Simulation summary

In3GaSe4 in No. 156 by HSE06@PBE => calculated direct gap E_g,dir 0.987 eV
GeSiO4 in F-43m by AM05 => calculated direct gap E_g,dir 3.901 eV
GaS in R-3m by HSE06@PBE => calculated direct gap E_g,dir 2.352 eV [measured: GaS (3-layer polytype, R-3m): band gap 2.55 eV (film, room-temperature photoluminescence)]
GeSi7C8 in Pm, on the lattice of SnSi7C8 by DFT-r2SCAN => calculated direct gap E_g,dir 2.519 eV
YScSi2O7 in No. 5, +1% biaxial strain in the (001) plane by DFT-PBE => calculated direct gap E_g,dir 4.719 eV
LiLa4AuO8 in No. 65, +4.5% uniaxial strain along [001], other dimensions held by DFT-PBEsol => calculated direct gap E_g,dir 1.700 eV
ScPbAsBr2 in No. 187, on the lattice of ScPbPBr2 by DFT (LDA) => calculated direct gap E_g,dir 0.824 eV
GeSi2N4 in No. 6, +1.5% uniaxial strain along [010], other dimensions held by GFN1-xTB (tight binding) => calculated direct gap E_g,dir 4.063 eV